How well do first-principles methods describe FeB-type YNi (Pnma)?

Volume. Calculations give 19.34 Å³/atom with PBEsol, 19.91 Å³/atom with PBE0, 18.78 Å³/atom with HSE06+D3, 19.94 Å³/atom with HSE06, 20.26 Å³/atom with PBE, 18.61 Å³/atom with LDA, 20.09 Å³/atom with r2SCAN, 20.44 Å³/atom with rVV10, 21.33 Å³/atom with vdW-DF2, 19.84 Å³/atom with MS2, 19.27 Å³/atom with HSEsol, 19.88 Å³/atom with r2SCANh, 20.28 Å³/atom with MACE-MPA-0 (a learned potential that was trained on PBE), at its own relaxed structure and not DFT's and 19.84 Å³/atom with r2SCAN+rVV10. Experiment gives 20.34 Å³/atom (diffraction).

Melting point. Calculations give 1348 K with PBEsol. In the lab it is 1343 K (polycrystal, time-temperature thermal analysis).